Simulation summary

In experiments on WB2 (hexagonal), the density is 12.75 g/cm³. At the PBEsol level, ReB2-type tungsten diboride shows a ρ_calc of 12.04 g/cm^3, an average nearest-neighbor distance of 1.947 angstrom, an a of 2.913 angstrom, a c-axis length of 7.714 angstrom and a mean W-site bond distance (CN = 8) of 2.308 angstrom. According to PBE, orthorhombic Zr2CN (space group Imma) has a ρ_calc of 6.867 g/cm^3, an average nearest-neighbor distance of 2.321 angstrom, an a of 6.581 angstrom, a cell parameter along the b axis of 9.310 angstrom and a c-axis length of 6.582 angstrom. At the PBEsol level, tetragonal HfSnGe2O8 (space group I-4) shows a ρ_calc of 7.660 g/cm^3, an average nearest-neighbor distance of 1.838 angstrom, an a of 4.834 angstrom, a c-axis length of 10.59 angstrom and a mean Sn-site bond distance (CN = 8) of 2.198 angstrom. At the PBEsol level, monoclinic Au4PO4I (space group C2/m) shows a ρ_calc of 9.972 g/cm^3, an a of 12.27 angstrom, a c-axis length of 8.507 angstrom, a conventional-cell β of 115.5 deg and a mean I-site bond distance (CN = 4) of 2.787 angstrom. According to PBEsol, Al2B3N5 (space group R3m) has a ρ_calc of 3.386 g/cm^3, an average nearest-neighbor distance of 1.622 angstrom, an a of 2.783 angstrom, a c-axis length of 34.30 angstrom and a mean Al-site bond distance (CN = 4) of 1.805 angstrom. According to PBE, NbZrSi2O8 (space group I-4m2) has a ρ_calc of 4.622 g/cm^3, an average nearest-neighbor distance of 1.724 angstrom, an a of 6.661 angstrom, a c-axis length of 5.964 angstrom and a mean Nb-site bond distance (CN = 8) of 2.182 angstrom. In experiments on Sn (β (white, body-centred tetragonal), I41/amd), the density is 7.29 g/cm³. According to PBEsol, cubic tin (space group Pm-3m) has a ρ_calc of 7.111 g/cm^3, an average nearest-neighbor distance of 3.027 angstrom, an a of 3.027 angstrom and a mean Sn-site bond distance (CN = 6) of 3.027 angstrom. According to PBEsol, tetragonal Ge2AlTaO6 (space group P4/mmm) has a ρ_calc of 6.529 g/cm^3, an average nearest-neighbor distance of 2.011 angstrom, an a of 3.861 angstrom, a c-axis length of 7.661 angstrom and a mean Ge-site bond distance (CN = 4) of 2.462 angstrom. At the PBE level, wurtzite SiGe (space group P63mc) shows a ρ_calc of 3.788 g/cm^3, an average nearest-neighbor distance of 2.425 angstrom, an a of 3.953 angstrom, a c-axis length of 6.526 angstrom and a closest interatomic contact involving silicon of 2.425 angstrom. At the r2SCAN level, hexagonal NaB (space group P63/mmc) shows a ρ_calc of 1.874 g/cm^3, an average nearest-neighbor distance of 2.141 angstrom, an a of 4.669 angstrom, a c-axis length of 3.173 angstrom and a mean Na-site bond distance (CN = 3) of 2.695 angstrom. According to PBEsol, hexagonal W2AlN (space group P63/mmc) has a ρ_calc of 13.42 g/cm^3, an average nearest-neighbor distance of 2.321 angstrom, an a of 2.811 angstrom, a c-axis length of 14.78 angstrom and a mean W-site bond distance (CN = 3) of 2.168 angstrom. Experiment gives BiSe (Fm-3m) a = 5.99 Å (diffraction). Experiment gives BiSe (hexagonal, P-3m1) a density of 8.4 g/cm³. At the PBE+D3(BJ) level, rock-salt bismuth monoselenide shows a ρ_calc of 8.548 g/cm^3, an average nearest-neighbor distance of 3.035 angstrom, an a of 6.071 angstrom and a closest interatomic contact involving bismuth of 3.035 angstrom. At the PBEsol level, orthorhombic TiCoAl2 (space group Pmn21) shows a ρ_calc of 4.910 g/cm^3, an average nearest-neighbor distance of 2.583 angstrom, an a of 4.249 angstrom, a cell parameter along the b axis of 4.714 angstrom, a c-axis length of 5.429 angstrom and a mean Co-site bond distance (CN = 12) of 2.668 angstrom. According to PBE, cubic Cs3YbF6 (space group Fm-3m) has a ρ_calc of 4.530 g/cm^3 and an a of 10.02 angstrom. At the PBE level, monoclinic AuGa2AlP4 (space group Pm) shows a ρ_calc of 4.803 g/cm^3, an average nearest-neighbor distance of 2.376 angstrom, an a of 6.536 angstrom, a cell parameter along the b axis of 3.852 angstrom, a c-axis length of 6.690 angstrom and a conventional-cell β of 90.25 deg. According to PBEsol, orthorhombic IrCo7 (space group Fmmm) has a ρ_calc of 11.39 g/cm^3, an average nearest-neighbor distance of 2.446 angstrom, an a of 5.003 angstrom, a cell parameter along the b axis of 7.067 angstrom, a c-axis length of 9.973 angstrom and a mean Ir-site bond distance (CN = 12) of 2.515 angstrom. As measured, unstrained Fe3O4 (magnetite, inverse spinel, Fd-3m) has a density of 5.18 g/cm³. At the PBE level, magnetite (Fe3O4) (space group Fd-3m) (+1.2% biaxial strain in the (001) plane) (remark: not the ground state) shows a ρ_calc of 4.940 g/cm^3, an average nearest-neighbor distance of 1.974 angstrom, a minimum distance from Fe to its nearest neighbors of 1.941 angstrom, a longest Fe bond length in the first coordination shell of 2.098 angstrom and a lattice strain Δd/d0 of the (001) planes of -1.600 %. As measured, BaPbO3 (Pm-3m) has a density of 8.3 g/cm³ (perovskite) and a = 4.273 Å (cubic perovskite). According to PBE, cubic barium metaplumbate has a ρ_calc of 7.957 g/cm^3, an average nearest-neighbor distance of 2.351 angstrom, an a of 4.343 angstrom and a mean Pb-site bond distance (CN = 6) of 2.171 angstrom. When In (A6, I4/mmm) is measured, the density is 7.31 g/cm³ (298 K). According to PBEsol, cubic indium (space group Pm-3m) has a ρ_calc of 6.977 g/cm^3, an average nearest-neighbor distance of 3.012 angstrom, an a of 3.012 angstrom and a mean In-site bond distance (CN = 6) of 3.012 angstrom. At the PBE+D3(BJ) level, LiInNF (space group R3m) shows a ρ_calc of 5.026 g/cm^3, an average nearest-neighbor distance of 2.105 angstrom, an a of 3.407 angstrom, a c-axis length of 15.26 angstrom and a mean Li-site bond distance (CN = 3) of 2.123 angstrom. In experiments on unstrained TaC (NaCl type, Fm-3m), the density is 14.53 g/cm³ (theoretical (from lattice)). At the PBEsol level, rock-salt tantalum carbide (+2.25% (110) biaxial strain) shows a ρ_calc of 14.21 g/cm^3, an average nearest-neighbor distance of 2.229 angstrom, a minimum distance from Ta to its nearest neighbors of 2.229 angstrom, a longest Ta bond length in the first coordination shell of 2.270 angstrom and a lattice strain Δd/d0 of the (110) planes of -1.440 %. In experiments on PtSn4 (Ccce), a = 6.418, b = 11.366, c = 6.384 Å (orthorhombic PtSn4, Ccce setting, diffraction refinement, on the paper's own axes). At the LDA level, orthorhombic PtSn4 (space group Ccce) shows a ρ_calc of 9.684 g/cm^3, an average nearest-neighbor distance of 2.772 angstrom, an a of 6.382 angstrom, a cell parameter along the b axis of 11.35 angstrom, a c-axis length of 6.343 angstrom and a mean Pt-site bond distance (CN = 8) of 2.774 angstrom. According to LDA, tetragonal MnAuSb (space group P4/nmm) (remark: not the ground state) has a ρ_calc of 10.76 g/cm^3, an average nearest-neighbor distance of 2.606 angstrom, an a of 4.609 angstrom, a c-axis length of 5.429 angstrom and a mean Mn-site bond distance (CN = 10) of 2.867 angstrom. In the lab, VO2 (monoclinic, P21/c) shows a density of 4.65 g/cm³ (X-ray density). According to PBE, VO2 (space group I41/amd) has a ρ_calc of 4.163 g/cm^3, an average nearest-neighbor distance of 1.925 angstrom, an a of 3.771 angstrom, a c-axis length of 9.308 angstrom and a mean V-site bond distance (CN = 6) of 1.929 angstrom. According to PBEsol, Ga3PAs2 (space group Cm) (Cm order) has a ρ_calc of 4.957 g/cm^3, an average nearest-neighbor distance of 2.393 angstrom, an a of 6.839 angstrom, a cell parameter along the b axis of 11.85 angstrom, a c-axis length of 6.841 angstrom and a conventional-cell β of 109.5 deg. According to PBEsol, trigonal CdZnS2 (space group P3m1) has a ρ_calc of 4.570 g/cm^3, an average nearest-neighbor distance of 2.391 angstrom, an a of 3.940 angstrom, a c-axis length of 13.08 angstrom and a mean S-site bond distance (CN = 4) of 2.429 angstrom. At the PBEsol level, tetragonal Ni2Cu (space group I4/mmm) shows a ρ_calc of 7.865 g/cm^3, an average nearest-neighbor distance of 2.359 angstrom, an a of 3.301 angstrom and a c-axis length of 7.010 angstrom. According to r²SCAN+rVV10, Co2P2S3Se3 (space group R3) has a ρ_calc of 4.486 g/cm^3, an average nearest-neighbor distance of 2.221 angstrom, an a of 5.973 angstrom, a c-axis length of 18.43 angstrom and a mean Co-site bond distance (CN = 6) of 2.349 angstrom. According to PBEsol, rhombohedral PtNiSi4 (space group R-3m) has a ρ_calc of 6.951 g/cm^3, an average nearest-neighbor distance of 2.364 angstrom, an a of 3.959 angstrom, a c-axis length of 19.33 angstrom and a mean Pt-site bond distance (CN = 8) of 2.473 angstrom. At the PBE level, YFeNi4C8 (space group F-43m) shows a ρ_calc of 5.391 g/cm^3, an average nearest-neighbor distance of 1.868 angstrom, an a of 8.368 angstrom and a mean C-site bond distance (CN = 4) of 1.860 angstrom. According to PBEsol, tetragonal Au2PdPbO4 (space group I-4m2) has a ρ_calc of 11.55 g/cm^3, an average nearest-neighbor distance of 2.167 angstrom, an a of 4.449 angstrom, a c-axis length of 11.21 angstrom and a mean Au-site bond distance (CN = 4) of 2.301 angstrom. At the PBEsol level, orthorhombic SbAlPAs (space group Pmm2) shows a ρ_calc of 4.986 g/cm^3, an average nearest-neighbor distance of 2.553 angstrom, an a of 3.909 angstrom, a cell parameter along the b axis of 5.283 angstrom, a c-axis length of 4.106 angstrom and a mean Sb-site bond distance (CN = 4) of 2.662 angstrom.